Calculated properties

PBE+D3(BJ) gives ordered Mg$_{0.5}$Zn$_{0.5}$O (space group Cm) (Cm order with 56% unlike pairs) (remark: doubtful: it includes the strain energy of another functional's geometry) a formation energy of -2.07 eV/atom.

DFT (LDA) gives Li$_{2}$HfO$_{3}$ (lithium metahafnate) (space group C2/m) a calculated smallest direct gap of 4.623 eV.

PBE+U predicts that Eu10Ru6Ga3Al (space group R3) has a largest spin moment on one atom of 6.780 μB.

DFT-PBEsol predicts that ZnMg$_{2}$O$_{3}$ (space group P$\bar{3}$m1) (+1.5% biaxial strain in the (0001) plane) has a volume of 9.7 Å³/atom.

HSEsol predicts that In3GaSb4 (space group P-43m) has a calculated band gap of 0.00 eV.

DFT-PBEsol predicts that TaNb2VO10 (space group P-4) (-1.2% biaxial strain in the (001) plane) has a volume of 13.3 Å³/atom.

DFT-PBE predicts that Y$_{2}$InSc$_{2}$N$_{5}$ (space group R$\bar{3}$m) has a calculated smallest direct gap of 1.222 eV.

DFT-PBEsol predicts that perovskite strontium ferrate(IV) has a magnetic moment of 0.69 μB/atom. Experiment gives it a saturation moment per atom of 0.7 μB (in a saturating field, 4 K, pulsed-field magnetization along [111]).

PW91+U predicts that MnMgSSe (space group Pmm2) (remark: not the ground state) has a volume of 25.1 Å³/atom.

DFT (LDA) gives 3R-tungsten(IV) sulfide (space group R3m) (-3% biaxial strain in the (0001) plane) a volume of 16.2 Å³/atom. When unstrained WS2 (R3m) is measured, the volume is 17.74 Å³/atom (diffraction).

DFT-PBE gives SiO$_{2}$ (silicon(IV) oxide) (space group P6$_{3}$22) a volume of 16.3 Å³/atom. In experiments on SiO2 (P3121), the volume is 12.62 Å³/atom (diffraction).

DFT-PBEsol predicts that Ti$_{2}$Zr$_{3}$HfN$_{6}$ (space group P$\bar{3}$m1) (+3% uniaxial strain along [11-20]) has a mean transverse strain of -0.761 %.

PBE+D3(BJ) predicts that CuO (space group P63/mmc) (at 1.5 GPa) (remark: doubtful) has a density of states within about 0.4 eV of the Fermi level of 0.941 states/eV per atom.

AM05 gives HfSiC$_{2}$ (space group P3m1) (remark: doubtful: it includes the strain energy of another functional's geometry) a formation energy of -0.08 eV/atom.

DFT-PBE gives HfZrO4 (space group Pmmn) a volume of 11.4 Å³/atom.

HSE06@PBE gives a 2D form of PbPSe$_{3}$ an electron affinity of 3.75 eV.

PET-MAD-S 1.6 (machine-learned potential) predicts that CdPbS$_{2}$ (space group R$\bar{3}$m) (on the lattice of PbZnS2) has a shear modulus (Hill average) of 34.87 GPa, a Young's modulus (Hill average) of 93.72 GPa, an elastic constant C11 of 142.9 GPa, an elastic constant C12 of 73.00 GPa, an elastic constant C13 of 83.03 GPa and an elastic constant C33 of 137.1 GPa.

DFT (LDA) predicts that AlGa$_{3}$B$_{2}$N$_{6}$ (space group P$\bar{6}$m2) has an electron effective mass of 0.82 m_e.

HSE06@PBE gives 2H-carborundum (space group P6$_{3}$mc) (-3% uniaxial strain along [1-100]) a calculated smallest direct gap of 5.044 eV. Experiment gives unstrained SiC (cubic, F-43m) a smallest direct gap of 6.0 eV (300 K).

EAM (force field) predicts that CuAgMg (space group Imma) (+1% uniaxial strain along [010]) has an energy relative to the unstrained cell of 0.395 meV/atom and a uniaxial stress, positive in tension of 0.723 GPa.

DFT-PBEsol predicts that GeSiCSn (space group Pmn2$_{1}$) has a lattice constant a of 3.104 Å, a lattice constant b of 8.644 Å, a lattice constant c of 5.011 Å, a density of 5.718 g/cm³ and a mean distance to the nearest neighbour of 2.139 Å.

PBEsol+D3 predicts that Ca2ZnO2Cl2 (space group I4/mmm) (at 10 GPa) (remark: without LO-TO splitting) has a highest zone-center phonon of 726 cm-1.

PBE+D3(BJ) predicts that Sn3ZnO4 (space group Pmm2) has a hole mass (harmonic mean over directions) of 0.663 m_e, a shear modulus (Hill average) of 18.85 GPa, a Young's modulus (Hill average) of 46.94 GPa and a Poisson's ratio (Hill average) of 0.245.

DFT-PBEsol predicts that Al$_{2}$Nb$_{3}$ZrC$_{2}$ (space group P3m1) (at 1.5 GPa) has a calculated band gap of 0.00 eV.

DFT-PBEsol gives NiAs-type titanium monosulphide (+0.5% uniaxial strain along [0001]) a calculated band gap of 0.00 eV.

DFT-PBEsol predicts that Co$_{2}$RhTa (space group P4/mmm) has a lattice constant a of 3.705 Å, a lattice constant c of 3.644 Å, a density of 13.34 g/cm³ and a mean distance to the nearest neighbour of 2.598 Å.

SCAN predicts that GaV$_{4}$S$_{8}$ (space group F$\bar{4}$3m) (remark: doubtful: it includes the strain energy of another functional's geometry) has a formation energy of -1.13 eV/atom.

PBE+D3(BJ) predicts that Mo$_{3}$LiS$_{6}$ (space group P$\bar{3}$m1) (at 3 GPa) has a density of states within about 0.2 eV of the Fermi level of 0.534 states/eV per atom.

GLLB-SC predicts that PbHfO$_{3}$ (lead hafnium oxide) (space group Amm2) (+2.4% biaxial strain in the (100) plane) has an electron effective mass of 0.40 m_e.

DFT (r2SCAN) predicts that Al$_{3}$In$_{2}$BN$_{6}$ (space group P3m1) has an electron effective mass of 0.26 m_e.

WC gives TaNbCN (space group P-6) (+2% uniaxial strain along [0001]) a density of states within about 0.4 eV of the Fermi level of 0.354 states/eV per atom.

PBE+D3(BJ) predicts that PbSi$_{4}$C$_{7}$ (space group P$\bar{6}$) (at 3 GPa) has a change in volume of -5.787 %.